First-principles data

Q: What does DFT-HSE06 give for Ga3Y4BN8 in P3m1?
A: The calculated smallest direct gap is 1.512 eV.

Task: estimate the DFT (LDA) result for GaAlSb2 in Pmm2.
Answer: calculated smallest direct gap 0.423 eV

Q: What does mTASK give for MgCd2F6 in P-31m, No. 162?
A: The calculated smallest direct gap is 6.912 eV.

Task: estimate the GW (G0W0@r²SCAN) result for LaAlWO6 in P312.
Answer: calculated smallest direct gap 4.943 eV

Q: What does DFT-HSE06 give for Ba4Sr3MgGe4 in Pm, No. 6?
A: The calculated smallest direct gap is 0.502 eV.

Q: What does sX-LDA give for wurtzite CdS in P63mc (+4.5% shear strain between [0001] and [11-20])?
A: The calculated smallest direct gap is 1.690 eV.
As measured, unstrained CdS (wurtzite, P63mc) has a band gap of 2.42 eV (at Γ).

Task: estimate the M05-2X result for ZnSnSe3 in R-3.
Answer: calculated smallest direct gap 3.706 eV

Task: estimate the r²SCAN0 result for Mg3Hg3Se4Te2 in P3m1, No. 156 (under 3 GPa).
Answer: calculated smallest direct gap 1.312 eV

Q: What does DFT-HSE06 give for MgHg5S6 in C222, No. 21?
A: The calculated smallest direct gap is 1.042 eV and the hole mass (harmonic mean over directions) is 0.255 m_e.

Task: estimate the DD-RSH-CAM result for Ga2Hf2O7 in C2/m, No. 12.
Answer: calculated smallest direct gap 5.973 eV

Task: estimate the DFT-HSE06 result for CdGa4Se7 in C2/c.
Answer: calculated smallest direct gap 1.006 eV

Q: What does r²SCAN+D3(BJ) give for C6H8O2 in C2/c, No. 15 (under 8 GPa)?
A: The calculated smallest direct gap is 2.564 eV.

Q: What does DFT (LDA) give for BiPTe2S4 in P1, No. 1 (under 2 GPa) (remark: doubtful: the cells may differ in a second way, such as a distortion that only some of them made, so their differences needn't come from the stated change)?
A: The calculated smallest direct gap is 1.152 eV.

Task: estimate the DFT-HSE06 result for Na3ClI2 in Imm2, No. 44.
Answer: calculated smallest direct gap 4.661 eV

Task: estimate the DFT-HSE06 result for Rb2PdH6 in Fm-3m, No. 225 (under biaxial strain of -0.5% in the (001) plane).
Answer: calculated smallest direct gap 4.529 eV, energy relative to the unstrained cell 0.070 meV/atom and mean in-plane stress, positive in tension -0.132 GPa

Q: What does DFT-PBEsol give for Ba9Ge4O in I4/m (+0.5% uniaxial strain along [001]) (remark: doubtful: the gap is so narrow that the bands may be crossed or inverted)?
A: The calculated smallest direct gap is 0.086 eV.

Task: estimate the DFT-r2SCAN result for Al2Si2O7 in Fd-3m, No. 227 (lattice parameters set to Sc2Si2O7 values).
Answer: calculated smallest direct gap 4.114 eV

Task: estimate the AM05 result for BaPb2Te3 in P-3m1 (+1% biaxial strain in the (0001) plane, other dimensions held).
Answer: calculated smallest direct gap 1.245 eV

Q: What does DFT-HSE06 give for tetragonal zircon BiVO4 (under biaxial strain of +1.6% in the (100) plane)?
A: The calculated smallest direct gap is 3.946 eV, the energy relative to the unstrained cell is 5.926 meV/atom and the mean in-plane stress, positive in tension is 3.900 GPa.

Task: estimate the N12-SX result for ZnCu2GeSe4 in I-4.
Answer: calculated smallest direct gap 1.154 eV and median energy of the optical transitions 4.768 eV
When it is measured, the band gap is 1.38 eV (powder, diffuse reflectance).

Q: What does evGW0@r²SCAN give for MgSiN2 in Cm, No. 8?
A: The calculated smallest direct gap is 4.388 eV.
In experiments on MgSiN2 (Pna21), the smallest direct gap is 6.35 eV (film, optical transmittance).

Task: estimate the MS-PBEl result for ordered Sr0.8Ba0.2S in I4/m, No. 87.
Answer: calculated smallest direct gap 2.998 eV

Q: What does LDA (VWN) give for 4H-SnS2?
A: The calculated smallest direct gap is 1.471 eV.
Experimentally, SnS2 (CdI2 type, P-3m1) has a smallest direct gap of 2.88 eV (single crystal, forbidden direct transitions, optical absorption).

Task: estimate the DD-RSH-CAM result for C6H2B2Cl2O4 in P-1, No. 2.
Answer: calculated smallest direct gap 6.561 eV